compound, symmetry, method, result, experiment
Cu₂MgSiSe₂S₂, Pmn2₁, HSE06, computed minimum vertical gap between the valence and conduction bands 2.43 eV; density 4.06 g/cm^3; decomposition energy ΔEd (compound minus competing phases) 12 meV per atom, -
CaZn(CO3)2, R-3, HSE06, computed minimum vertical gap between the valence and conduction bands 7.05 eV, -
Ge(TeO₃)₂, P2₁/c, r2SCANh, computed minimum vertical gap between the valence and conduction bands 5.39 eV; computed electronic band gap Eg with SOC included 5.25 eV; density 5.13 g/cm^3; decomposition energy ΔEd (compound minus competing phases) -14 meV per atom, -
RaSnO3, R-3m, HSE06, computed minimum vertical gap between the valence and conduction bands 3.75 eV, -
SrBi2O6, P-31m, HSE06, computed minimum vertical gap between the valence and conduction bands 2.91 eV, -
Zn2Si2AsP3, C2, HSEsol, computed minimum vertical gap between the valence and conduction bands 1.78 eV; computed electronic band gap Eg with SOC included 1.76 eV; density 3.83 g/cm^3; decomposition energy ΔEd (compound minus competing phases) 4 meV per atom, -
La₂Mo₃O₁₂, C2/c, r2SCAN+U, computed minimum vertical gap between the valence and conduction bands 4.07 eV, "band gap = 3.6 eV (crystalline La2Mo3O12 with isolated MoO4 tetrahedra, powder, diffuse reflectance)"
Ga₂SbSe₄, P4/nnc, HSE06+D3, computed minimum vertical gap between the valence and conduction bands 2.47 eV; density 5.53 g/cm^3; decomposition energy ΔEd (compound minus competing phases) 7 meV per atom, -